Simulation summary

Sc₃GaO₆ [R-3], temperature: 300, mass of: Ga, mass: 52.0 / Boltzmann equation in the hybrid HSE06, with Ga's mass set to 52 / mean lattice thermal conductivity at 300 K by the Boltzmann equation in HSE06, with one element's mass changed 13.35 W/(m K) / lattice thermal conductivity in its best direction at 300 K by the Boltzmann equation in HSE06, with one element's mass changed 13.69 W/(m K) / lattice thermal conductivity in its worst direction at 300 K by the Boltzmann equation in HSE06, with one element's mass changed 12.66 W/(m K) / ratio of the best direction's lattice thermal conductivity to the worst's at 300 K by the Boltzmann equation in HSE06, with one element's mass changed 1.08 / mean lattice thermal conductivity with one isotope of each element at 300 K by the Boltzmann equation in HSE06, with one element's mass changed 13.37 W/(m K) / mean width of the phonons, as a share of their frequency, at 300 K by the Boltzmann equation in HSE06, with one element's mass changed 1.53 %
(1 1 0)-oriented Ti₄TaOs surface [C2/m] / r2SCAN / surface energy 2.2 J/m2
Na₅Nd₄Ge₄O₁₆F [I-4] / r2SCAN+rVV10 / bulk modulus 95 GPa
LiAlS2 [I-42d] / r2SCAN / magnetic moment 0.0 μB/atom
corundum-type diindium trisulfide, start: r²SCAN / G₀W₀@r2SCAN / least direct gap by G0W0 from r2SCAN 1.77 eV / excess of the least direct gap over the band gap by G0W0 from r2SCAN 0.23 eV [experiment: In2S3 (β, I41/amd): smallest direct gap = 2.03 eV (300 K, optical)]
rucklidgeite (PbBi₂Te₄) / AMSET without the carriers' screening of phonons (r2SCAN's bands fitted to HSE06's, with spin-orbit coupling) / Seebeck coefficient with 10¹⁹ electrons per cm³ at 900 K by AMSET -39 μV/K / rate at which polar phonons scatter electrons in the pure crystal at 900 K 109.5 per ps / share of polar phonons in the pure crystal's scattering of electrons at 900 K 89 % / conductivity with 10¹⁹ electrons per cm³ at 900 K by AMSET 341 S/cm
ordered Mg₀.₅Cd₀.₅Te [I-42d] / r2SCAN / magnetic moment 0.0 μB/atom
HgGaSbTe [I2₁2₁2₁] / HSEsol / volume 31 Å³/atom
CaLaFeTaO₆ [Pc] / HSE06 / calculated least direct gap 3.06 eV / calculated band gap with spin-orbit coupling 2.89 eV
Ca₅Sb₂Te₂ [Cmce] / Boltzmann equation in r2SCAN / share of the lattice thermal conductivity that is tunnelling between modes at 300 K by the Boltzmann equation in r2SCAN 21.00 % / ratio of the best direction's lattice thermal conductivity to the worst's at 300 K by the Boltzmann equation in r2SCAN 1.20 / lattice thermal conductivity in its worst direction at 300 K by the Boltzmann equation in r2SCAN 0.83 W/(m K) / mean width of the phonons, as a share of their frequency, at 300 K by the Boltzmann equation in r2SCAN 3.40 % / mean lattice thermal conductivity at 300 K by the Boltzmann equation in r2SCAN 0.94 W/(m K) / mean lattice thermal conductivity in r2SCAN at 300 K in grains of 20 nm 0.61 W/(m K)
Au4In3Sn [Pmm2] / r2SCAN+rVV10 / volume 21 Å³/atom
MnV₂O₅ [Cmcm] / Boltzmann equation in r2SCAN+U / share of the lattice thermal conductivity that is tunnelling between modes at 300 K by the Boltzmann equation in r2SCAN+U 4.97 % / mean width of the phonons, as a share of their frequency, at 300 K by the Boltzmann equation in r2SCAN+U 2.33 %
tetradymite-type Sb₂Te₂Se, temperature: 300 / HSE06+D3 / share of the heat-carrying phonons' scattering that is by four-phonon collisions at 300 K by the Boltzmann equation in HSE06 9.5 % / free path beyond which half of the heat is carried at 300 K by the Boltzmann equation in HSE06 21.6 nm
(1 0 3)-oriented Ba₄In₂O surface [I4₁/amd] / r2SCAN / surface energy 0.5 J/m2
Sc3Pd7Si4 [C2/m], gap: HSE06, wavelength: 193, period: 100, width: 30, height: 150 / r2SCAN, with independent particles / film's refractive index n at 193 nm 1.70 / film's extinction coefficient k at 193 nm 1.71
(11-22)-oriented ScHf₃Zr₂ surface [P-62m] / r2SCAN / surface energy 1.9 J/m2
orthorhombic CaVO₃ [Pnma] / r2SCAN / calculated band gap 0.0 eV
Na3ScF6 [P21/c] / r2SCAN / volume 13 Å³/atom [experiment: volume = 13.20 Å³/atom (diffraction)]
SrAgIn₄ [Cmcm] / r2SCAN with the coupling to phonons / Sommerfeld coefficient γ in r2SCAN 6.81 mJ/(mol K²)
PdCd₂In [P6₃/mmc] / r2SCAN, from the Fermi surface / mean plasma frequency 6.39 eV
SrIn₂N₂ [R-3m] / r2SCAN / density 6.51 g/cm³ / energy above competing phases -36 meV/atom / cohesive energy 3.69 eV/atom
wurtz-stannite CZSiS, gap: HSE06, wavelength: 1550, thickness: 500 / an independent-particle absorption spectrum (r2SCAN+rVV10, shifted to HSE06's gap) / calculated height of the onset of absorption above the band gap 0.28 eV / refractive index at 1550 nm 2.52 / birefringence at 1550 nm 0.077
B33 ZrNi / r2SCAN / formation energy -0.5 eV/atom [experiment: formation enthalpy = -97.1 kJ/mol, or -0.503 eV/atom (powder, calorimetry)]
(1 0 0)-oriented Sc₂NiSi surface [P2₁/m], no spin / r2SCAN+rVV10 / work function 3.3 eV
La₂ZnO₄ [Cmce] / r2SCAN+rVV10 / density 6.96 g/cm³ / energy above competing phases 43 meV/atom / cohesive energy 6.18 eV/atom
MgCuAs [P4/nmm], gap: own, wavelength: 193, period: 100, width: 30, height: 150 / r2SCAN, with independent particles / film's refractive index n at 193 nm 1.42 / film's extinction coefficient k at 193 nm 2.55
Na₂SiO₃ (disodium metasilicate) [Cmc2₁] / r2SCAN+rVV10 / density 2.70 g/cm³ / energy above competing phases -48 meV/atom / cohesive energy 5.19 eV/atom [experiment: density = 2.614 g/cm³]
(0 1 0)-oriented TlNbO₄ surface [C2/c] / r2SCAN / ionization potential 7.9 eV
CaAl2Si2-type BaCd₂As₂ [P-3m1] / evGW0 from r2SCAN / least direct gap by evGW0 0.98 eV [experiment: band gap = 0.73 eV (powder, photoluminescence)]
SnGeO4 [I41md] / r2SCAN+rVV10 / formation energy -1.9 eV/atom
Nb₄VO₁₂ [P1] / r2SCAN+U (remark: without LO-TO splitting) / highest zone-center phonon 955 cm-1
La₂FeGaO₆ [P2₁/c], u: 4.4, double counting: following, bands: pbesol, kelvin: 600, wavelength: 633 / PBEsol+DMFT at 600 K with U = 4.4 eV and no U on the anions / paramagnet's gap in DMFT's optics 2.3 eV / reflectance at 633 nm by DMFT 16 % / absorption coefficient at 633 nm by DMFT 0.0 per μm / photon energy at which an insulator's absorption reaches 5 per μm by DMFT 3.4 eV / solar absorptance of an insulator's 200 nm film by DMFT 9 %